Calculated properties

compound, symmetry, case, measured, theory, result
Sr2CuO4, I4/mmm, +1.5% uniaxial strain along [001], "unstrained Sr2CuO4 (I4/mmm): a = 3.795, c = 12.507 Å (oxygen content 4-δ)", DFT (LDA), lattice constant a 3.779 Å; lattice constant c 12.25 Å; density 5.748 g/cm³; mean distance to the nearest neighbour 2.066 Å; shortest distance from Cu to its first shell of neighbours 1.889 Å; longest distance from Cu to its first shell of neighbours 1.917 Å
hexagonal La₂O₃, P6/mmm, -2% biaxial strain in the (0001) plane, unstrained La2O3 (P-3m1): density = 6.51 g/cm³ (approximate), DFT-PBEsol, lattice constant a 6.173 Å; lattice constant c 3.278 Å; density 5.000 g/cm³; mean distance to the nearest neighbour 2.421 Å; shortest distance from O to its first shell of neighbours 2.421 Å; longest distance from O to its first shell of neighbours 2.421 Å
RbKNb2O6, P4/mmm, -1.6% uniaxial strain along [001], -, DFT-r2SCAN, lattice constant a 5.699 Å; lattice constant c 3.953 Å; density 5.255 g/cm³; mean distance to the nearest neighbour 2.161 Å; shortest distance from Rb to its first shell of neighbours 2.836 Å; longest distance from Rb to its first shell of neighbours 2.850 Å
ZrTi2SnTe8, C2/m, -1.5% uniaxial strain along [010], -, PBE+D3(BJ), lattice constant a 12.67 Å; lattice constant b 7.697 Å; lattice constant c 9.240 Å; density 6.571 g/cm³; mean distance to the nearest neighbour 2.793 Å; shortest distance from Sn to its first shell of neighbours 2.937 Å
tetragonal FeCa₃O₄F, I4/mcm, -, -, PBE+U, lattice constant a 6.452 Å; lattice constant c 11.21 Å
orthorhombic AlB₃N₄, Imm2, -, -, PBE+D3(BJ), lattice constant a 2.638 Å; lattice constant b 13.25 Å; lattice constant c 4.705 Å; density 2.330 g/cm³; mean distance to the nearest neighbour 1.499 Å; shortest distance from B to its first shell of neighbours 1.366 Å
monoclinic AlScY₆N₈, C2/m, +1% biaxial strain in the (001) plane, -, DFT-PBEsol, lattice constant a 22.05 Å; lattice constant b 3.373 Å; lattice constant c 5.780 Å; density 5.565 g/cm³; mean distance to the nearest neighbour 2.349 Å; shortest distance from N to its first shell of neighbours 2.257 Å
rhombohedral GaAlIn₂O₆, R3, +1% biaxial strain in the (0001) plane, -, DFT-PBEsol, lattice constant a 5.261 Å; lattice constant c 13.48 Å; density 6.510 g/cm³; mean distance to the nearest neighbour 1.968 Å; shortest distance from Ga to its first shell of neighbours 1.956 Å; longest distance from Ga to its first shell of neighbours 2.105 Å
tetragonal Li₂KBN₂, I4/mmm, +1% biaxial strain in the (110) plane, -, DFT (LDA), lattice constant a 3.840 Å; lattice constant c 9.083 Å; density 2.276 g/cm³; mean distance to the nearest neighbour 1.830 Å; shortest distance from N to its first shell of neighbours 1.338 Å; longest distance from N to its first shell of neighbours 1.338 Å
tetragonal Ni₃PdCo₃Fe, P4̄m2, -2.4% uniaxial strain along [001], -, DFT-PBEsol, lattice constant a 3.577 Å; lattice constant c 6.873 Å; density 9.725 g/cm³; mean distance to the nearest neighbour 2.452 Å; shortest distance from Co to its first shell of neighbours 2.423 Å; longest distance from Co to its first shell of neighbours 2.539 Å
SiO2, P6222, at 2.5 GPa, "SiO2 (high quartz, P6222) at ambient pressure: a = 4.999, c = 5.457 Å; SiO2 (β-quartz, P6222) at ambient pressure: density = 2533 kg/m³ (high-temperature phase)", DFT-PBE, lattice constant a 5.093 Å; lattice constant c 5.590 Å; density 2.383 g/cm³; mean distance to the nearest neighbour 1.625 Å; shortest distance from O to its first shell of neighbours 1.625 Å; longest distance from O to its first shell of neighbours 1.625 Å
monoclinic GaIn₅As₆, Cm, -, -, DFT-PBE, lattice constant a 7.485 Å; lattice constant b 12.97 Å; lattice constant c 7.488 Å; density 5.298 g/cm³; mean distance to the nearest neighbour 2.599 Å; β of the conventional cell 109.4 °
Bi2InGaO6, P-6m2, at 4.5 GPa, -, DFT-PBEsol, lattice constant a 3.638 Å; lattice constant c 12.16 Å; density 8.317 g/cm³; mean distance to the nearest neighbour 2.073 Å; shortest distance from In to its first shell of neighbours 2.099 Å; longest distance from In to its first shell of neighbours 2.101 Å
polar orthorhombic HfO₂, Pca2₁, -, HfO2 (phase not stated): density = 10.108 g/cm³ (X-ray diffraction), DFT-PBE, lattice constant a 5.268 Å; lattice constant b 5.048 Å; lattice constant c 5.079 Å; density 10.35 g/cm³; shortest distance from Hf to another atom 2.039 Å
monoclinic NbSb₂, C2/m, -2.4% biaxial strain in the (010) plane, "NbSb2 (C2/m): a = 10.23, b = 3.63, c = 8.33 Å (powder, X-ray diffraction, on the paper's own axes); unstrained NbSb2 (monoclinic, C2/m): density = 8.22 g/cm³", DFT-r2SCAN, lattice constant a 10.04 Å; lattice constant b 3.747 Å; lattice constant c 8.195 Å; density 8.378 g/cm³; mean distance to the nearest neighbour 2.832 Å; shortest distance from Sb to its first shell of neighbours 2.759 Å
tetragonal Cd₃SeTe₂, I4̄m2, at 4.5 GPa, -, DFT-PBEsol, lattice constant a 4.394 Å; lattice constant c 18.39 Å; density 6.279 g/cm³; mean distance to the nearest neighbour 2.659 Å; shortest distance from Te to its first shell of neighbours 2.723 Å; longest distance from Te to its first shell of neighbours 2.723 Å
trigonal GeSi₂, P3m1, -1% uniaxial strain along [0001], -, DFT-PBEsol, lattice constant a 3.910 Å; lattice constant c 9.453 Å; density 3.418 g/cm³; mean distance to the nearest neighbour 2.371 Å; shortest distance from Ge to its first shell of neighbours 2.389 Å; longest distance from Ge to its first shell of neighbours 2.397 Å
orthorhombic CoPrP₂, Cmce, -, -, DFT-PBE, lattice constant a 5.277 Å; lattice constant b 5.307 Å; lattice constant c 20.30 Å
CaHfNi4Si4, C2/m, +2% uniaxial strain along [100], -, DFT-PBEsol, lattice constant a 10.44 Å; lattice constant b 3.802 Å; lattice constant c 7.636 Å; density 6.689 g/cm³; mean distance to the nearest neighbour 2.381 Å; shortest distance from Ni to its first shell of neighbours 2.228 Å
monoclinic SnHfGe₄Si₂O₁₆, Cm, -3% biaxial strain in the (100) plane, -, DFT-r2SCAN, lattice constant a 9.158 Å; lattice constant b 5.644 Å; lattice constant c 9.665 Å; density 6.703 g/cm³; mean distance to the nearest neighbour 1.833 Å; shortest distance from Ge to its first shell of neighbours 1.847 Å
hexagonal Hf₂N₂S, P6₃/mmc, -, -, DFT-PBEsol, lattice constant a 3.557 Å; lattice constant c 12.63 Å; density 10.01 g/cm³; mean distance to the nearest neighbour 2.234 Å
Ge2SiN4, P21/m, -0.75% biaxial strain in the (001) plane, -, DFT-PBEsol, lattice constant a 7.819 Å; lattice constant b 2.999 Å; lattice constant c 7.930 Å; density 4.694 g/cm³; mean distance to the nearest neighbour 1.773 Å; shortest distance from N to its first shell of neighbours 1.730 Å
tetragonal Ru₇Ti₂Ta₅, P4/mmm, +1.5% biaxial strain in the (001) plane, -, DFT-PBEsol, lattice constant a 3.090 Å; lattice constant c 22.35 Å; density 13.29 g/cm³; mean distance to the nearest neighbour 2.683 Å; shortest distance from Ta to its first shell of neighbours 2.669 Å; longest distance from Ta to its first shell of neighbours 3.310 Å
HfTi3O8, C2/m, +1.5% uniaxial strain along [010], -, DFT-PBEsol, lattice constant a 9.223 Å; lattice constant b 6.119 Å; lattice constant c 4.630 Å; density 5.721 g/cm³; mean distance to the nearest neighbour 1.968 Å; shortest distance from Hf to its first shell of neighbours 2.055 Å
Te2GeO6, P21/c, +3% uniaxial strain along [001], -, DFT-PBEsol, lattice constant a 5.256 Å; lattice constant b 6.715 Å; lattice constant c 9.182 Å; density 5.270 g/cm³; mean distance to the nearest neighbour 1.901 Å; shortest distance from Ge to its first shell of neighbours 1.896 Å
rhombohedral Ni₄GeSi₃, R3, -1% biaxial strain in the (0001) plane, -, DFT-PBE, lattice constant a 6.370 Å; lattice constant c 8.105 Å; density 6.851 g/cm³; mean distance to the nearest neighbour 2.377 Å; shortest distance from Ni to its first shell of neighbours 2.352 Å; longest distance from Ni to its first shell of neighbours 2.888 Å
tetragonal ZrHf₄C₅, I4/mmm, -0.75% biaxial strain in the (001) plane, -, DFT-PBE, lattice constant a 3.271 Å; lattice constant c 23.36 Å; density 11.50 g/cm³; mean distance to the nearest neighbour 2.313 Å; shortest distance from Zr to its first shell of neighbours 2.313 Å; longest distance from Zr to its first shell of neighbours 2.356 Å
rhombohedral AlCr₈Nb₃, R3m, -, -, DFT-PBE, lattice constant a 4.877 Å; lattice constant c 23.89 Å
rhombohedral Ge₉Si, R3m, -1.2% biaxial strain in the (0001) plane, -, DFT-PBEsol, lattice constant a 3.947 Å; lattice constant c 49.08 Å; density 5.129 g/cm³; mean distance to the nearest neighbour 2.421 Å; shortest distance from Si to its first shell of neighbours 2.398 Å; longest distance from Si to its first shell of neighbours 2.409 Å
hexagonal B₃V₃N₈, P6̄, -, -, DFT-r2SCAN, lattice constant a 7.407 Å; lattice constant c 2.854 Å; density 3.641 g/cm³; mean distance to the nearest neighbour 1.632 Å; shortest distance from V to its first shell of neighbours 1.757 Å; longest distance from V to its first shell of neighbours 1.843 Å
monoclinic Sn₂Ge₂SSe₇, Cm, -, -, rev-vdW-DF2, lattice constant a 24.92 Å; lattice constant b 3.730 Å; lattice constant c 6.466 Å; density 5.519 g/cm³; mean distance to the nearest neighbour 2.603 Å; β of the conventional cell 104.4 °
orthorhombic SnHfO₄, Pmn2₁, at 20 GPa, -, DFT-PBE, lattice constant a 3.168 Å; lattice constant b 9.472 Å; lattice constant c 4.604 Å; density 8.682 g/cm³; mean distance to the nearest neighbour 2.024 Å